According to PBE, Ag6InSn in Pmm2 (+0.5% biaxial strain in the (100) plane) has a cell volume per atom of 19.9 Å³ per atom.

According to PBE, In5P2As3 in Imm2 has a cell volume per atom of 28.3 Å³ per atom.

At the vdW-DF-C09 level, GaVO4 in Cmmm shows a cell volume per atom of 10.0 Å³ per atom.

At the PBE level, rock-salt CaS in Fm-3m shows a cell volume per atom of 23.4 Å³ per atom. Experimentally, it has a volume of 23.03 Å³/atom (diffraction).

At the MACE-MPA-0 (machine-learned potential) level, RuCo4Cu in C2/m (+1.2% uniaxial strain along [100]) shows a cell volume per atom of 11.8 Å³ per atom.

At the PBE level, BiAlO3 in R32 shows a cell volume per atom of 12.5 Å³ per atom.

At the MACE-MPA-0 (machine-learned potential) level, FeBi in Cmcm (remark: not the ground state; doubtful: it relaxed to a cell whose proportions differ from the given one's by over 8%) shows a cell volume per atom of 21.2 Å³ per atom.

According to r2SCAN, CoNiSi in F-43m (remark: doubtful) has a cell volume per atom of 12.8 Å³ per atom.

At the PBEsol level, Sc2AlBiO6 in R3 shows a cell volume per atom of 11.8 Å³ per atom.

According to PBEsol, NaCl-type RbI has a cell volume per atom of 48.6 Å³ per atom. Measurements on RbI (Fm-3m) find a volume of 49.21 Å³/atom (diffraction).

According to MEAM (force field), Fe in I4/mmm (-1% biaxial strain in the (001) plane) has a cell volume per atom of 11.6 Å³ per atom. In experiments on unstrained Fe (Im-3m), the volume is 11.73 Å³/atom (diffraction).

At the PBE level, WMoN2 in P-3m1 (-1% biaxial strain in the (0001) plane) shows a cell volume per atom of 10.0 Å³ per atom.